Simulation summary

CuAl₂O₄ (space group #141); r2SCANh; volume: 9.2 Å³ per atom; vs measured: CuAl2O4 (Fd-3m): volume = 9.33 Å³/atom (diffraction)
BaSnRuO₅ (space group #55); HSE06; volume: 14.2 Å³ per atom
Ti₃Sb₄ (space group #12), spin-unpolarized; r2SCAN+rVV10; volume: 22.0 Å³ per atom
Sr₂TiReO₆ (space group #225); r2SCAN; volume: 12.2 Å³ per atom
CsRbCu₄F₁₂ (space group #31); r2SCAN+rVV10; volume: 14.2 Å³ per atom
Cu2HfRuS5 (space group C2); r2SCAN+rVV10; volume: 17.8 Å³ per atom
CdBr₂Cl₃ (space group #2); r2SCAN+rVV10; volume: 28.2 Å³ per atom
V₂AgAl (space group #51); r2SCAN; volume: 15.1 Å³ per atom